Calculated properties

Ti5Te4 in I4/m, tetragonal | PBE | density of states N(E) averaged over approximately E_F ± 0.2 eV 0.781 states/eV per atom
Ni4GeSi3 in R3, rhombohedral, (10-10)-plane biaxial strain: +1.5% | PET-OMat-S (machine-learned potential) | strain energy E_s 3.390 meV per atom | mean biaxial stress (tension positive) 2.988 GPa
InMn2AlSn2 in P4mm, tetragonal, ferromagnetic (110) planes stacked antiferromagnetically | PBE | density 6.846 g/cm3 | average nearest-neighbor distance 2.742 Å
In3AlN3As in R3m, rhombohedral | PBE | E_form -0.06 eV/atom
Cs2SrZnBr6 in I4/m, tetragonal | PET-OMat-S+D3(BJ) (machine-learned potential) | softest optical mode frequency at q = 0 (negative if unstable) 22.31 cm^-1
Sn3Al in P-6m2, hexagonal | PBE | density 6.274 g/cm3 | average nearest-neighbor distance 3.123 Å | lattice parameter a 3.378 Å | c lattice constant 10.26 Å | mean distance between the tin site and the 12 closest atoms 3.333 Å
ZnSiPSb in R3m, on the lattice of ZnSiPBi | PBE | N(E_F) 0.518 states/eV per atom | mean magnitude of the group velocity on the Fermi surface 4.398 10⁵ m/s
PdFe2Co in P3m1 | r2SCAN+rVV10 | density of states N(E) averaged over approximately E_F ± 0.2 eV 0.608 states/eV per atom | mean magnitude of the group velocity on the Fermi surface 3.789 10⁵ m/s | degree of spin polarisation around E_F -54.91 % | maximum spin magnetic moment on a single atom 3.026 Bohr magnetons
SiPCl in P1, triclinic, uniaxial [001] strain of -1.6% | r2SCAN+D3(BJ) | largest Si–ligand distance in the first coordination shell 2.130 Å | avg. transverse strain ε_T 0.253 %
zinc-blende SiSn | WC | hole effective mass (harmonic mean over directions) 0.084 mₑ | G_H 38.26 GPa | Hill-averaged Young's modulus 95.21 GPa | c11 98.65 GPa | c12 43.75 GPa
copper(II) tungstate (CuWO4) in P-1, triclinic, (010)-plane biaxial strain: +1.5% | CHGNet 0.3.0+D3(BJ) (machine-learned potential) | strain energy E_s 2.001 meV per atom | mean biaxial stress (tension positive) 1.819 GPa
Hf3Ti3AuAl2 in Amm2, orthorhombic | RPBE | atomic volume 19.5 Å^3/atom
MnTa2W2Cr in C2/m, monoclinic | PBEsol | density 15.38 g/cm3 | average nearest-neighbor distance 2.631 Å | lattice parameter a 8.590 Å | lattice parameter b 5.146 Å | c lattice constant 5.011 Å | β angle of the conventional unit cell 125.3 deg
titania (TiO2) in P42/mnm, tetragonal, using the SnO2 cell parameters | PBE (remark: doubtful) | bulk modulus B 75 GPa [lab value: unstrained TiO2 (phase not stated): bulk modulus 214 GPa (adiabatic)]
Co3InN in Pm-3m, cubic | PBE | E_form -0.05 eV/atom
CdSn5S6 in Cmm2, orthorhombic | PBEsol | calculated band gap 0.00 eV
NiPt in Pm-3m, cubic, using the NiHg cell parameters | MACE-MPA-0 (machine-learned potential) (remark: without LO-TO splitting) | ω_max(Γ) 120 cm^-1
LaGa6 in Pm-3m, cubic | PET-MAD-S 1.6 (machine-learned potential) | atomic volume 28.2 Å^3/atom
In2SbAs in R3m, rhombohedral | HSEsol | calculated band gap 0.00 eV [lab value: InAs0.50Sb0.50 (alloy, zinc blende, F-43m): band gap 0.11 eV (film, 5 K, magneto-infrared transmission)]
Ta6WSi7 in C2/m, monoclinic | r2SCAN | mean distance between the silicon site and the 6 closest atoms 2.605 Å
Co3NiCu2 in Cm, monoclinic, +2% uniaxial deformation along [010], cell otherwise fixed | PBE | magnetic moment 0.93 μ_B/atom
indium(III) oxide (In2O3) in P-3m1, trigonal | PBE (remark: without LO-TO splitting) | ω_max(Γ) 488 cm^-1 [lab value: In2O3 (cubic bixbyite, Ia-3): highest zone-centre phonon 636.2 cm⁻¹ (single crystal, 10 K, Raman spectroscopy)]
La2CoO4 in I4/mmm, tetragonal, (001)-plane biaxial strain: -2.4% | PBEsol | out-of-plane strain ε_⊥ for the (001) orientation 2.090 %
PdNi6Cu2Sn3 in P-3m1, trigonal, (0001)-plane biaxial strain: -3% | PBEsol | density of states N(E) averaged over approximately E_F ± 0.4 eV 0.535 states/eV per atom | strain energy E_s 26.68 meV per atom | mean biaxial stress (tension positive) -11.24 GPa